DFT results

Ti4AuC2As (P-6m2) (+3% uniaxial strain along [11-20]) was studied in GGA-PBEsol, where its electronic density of states near the Fermi level (within about 0.2 eV) equals 0.633 states/eV per atom, its strain energy E_s equals 3.681 meV atom⁻¹ and its uniaxial stress (+ tensile, − compressive) equals 4.078 GPa.
Within GGA-PBEsol, intermetallic Pt₂NiAl₃ (P4/mmm) is found to have an electronic density of states near the Fermi level (within about 0.2 eV) of 0.354 states/eV per atom.
Within HSE, intermetallic MgPd₅Hg₂ (I4/mmm) is found to have an electronic density of states near the Fermi level (within about 0.2 eV) of 0.131 states/eV per atom.
Within GGA-PBEsol, L12 Pt₃Ag (Pm3̄m) (ε_[111] = +2.25%, uniaxial) is found to have an electronic density of states near the Fermi level (within about 0.2 eV) of 0.924 states/eV per atom, an average Fermi velocity of 4.148 10⁵ m/s, a strain energy E_s of 5.651 meV atom⁻¹ and a uniaxial stress (+ tensile, − compressive) of 5.291 GPa.
Within MS-PBEl, zirconium diselenide (ZrSe₂) (R3̄m) (in the TiSe₂ lattice) is found to have an electronic density of states near the Fermi level (within about 0.2 eV) of 0.174 states/eV per atom and an average Fermi velocity of 5.167 10⁵ m/s.
Ca₂CoPO₆ (Fm3̄m) was studied in MS-B86bl, where its electronic density of states near the Fermi level (within about 0.2 eV) equals 0.391 states/eV per atom, its spin polarization ratio near the Fermi energy equals -99.99 % and its largest local spin magnetic moment μ_spin equals 2.918 μB.
Within r²SCAN, intermetallic Ti₆ZnBi₂ (P6̄2m) is found to have an electronic density of states near the Fermi level (within about 0.2 eV) of 0.713 states/eV per atom.
When unstrained Pb2FeTaO6 (alloy, R3m) is measured, the ordered moment is 3.08 μB (for Fe, 10 K, neutron powder diffraction). lead iron tantalate (Pb₂FeTaO₆) (P4/mmm) ((110) in-plane biaxial strain of -3.6%) was studied in OFR2 (remark: not the ground state), where its electronic density of states near the Fermi level (within about 0.2 eV) equals 0.300 states/eV per atom, its spin polarization ratio near the Fermi energy equals -46.23 % and its largest local spin magnetic moment μ_spin equals 3.152 μB.
Within LDA, intermetallic NiCu₆Zn (P4/mmm) is found to have an electronic density of states near the Fermi level (within about 0.2 eV) of 0.357 states/eV per atom.
Within LDA, intermetallic Ba₂SnIn (Cm) (ε_[100] = -4.5%, uniaxial) is found to have an electronic density of states near the Fermi level (within about 0.2 eV) of 0.705 states/eV per atom and an average Fermi velocity of 3.489 10⁵ m/s.
La2Sc4Bi2S (Cm) was studied in LDA, where its electronic density of states near the Fermi level (within about 0.2 eV) equals 1.076 states/eV per atom.
intermetallic Tl₈Al (I4/mmm) was studied in LDA, where its electronic density of states near the Fermi level (within about 0.2 eV) equals 0.435 states/eV per atom.
Within TPSS, the iron cobalt platinum nitride FeCo₂PtN (P4/mmm) is found to have an electronic density of states near the Fermi level (within about 0.2 eV) of 0.632 states/eV per atom, a spin polarization ratio near the Fermi energy of -64.88 % and a largest local spin magnetic moment μ_spin of 2.574 μB.
Within r²SCAN, intermetallic Y₄PtAl₃ (Pmm2) ((010) in-plane biaxial strain of -3%) is found to have an electronic density of states near the Fermi level (within about 0.2 eV) of 0.727 states/eV per atom, a strain energy E_s of 16.78 meV atom⁻¹ and an average of the two in-plane principal stresses (tension taken as positive) of -3.976 GPa.
Within r²SCAN, intermetallic Cr₂Ru (Fd3̄m) is found to have an electronic density of states near the Fermi level (within about 0.2 eV) of 0.751 states/eV per atom.
Within GGA-PBEsol, intermetallic Zr₂Al₃ (Fdd2) ((001) in-plane biaxial strain of -1%) is found to have an electronic density of states near the Fermi level (within about 0.2 eV) of 0.558 states/eV per atom, a strain energy E_s of 2.777 meV atom⁻¹ and an average of the two in-plane principal stresses (tension taken as positive) of -2.541 GPa.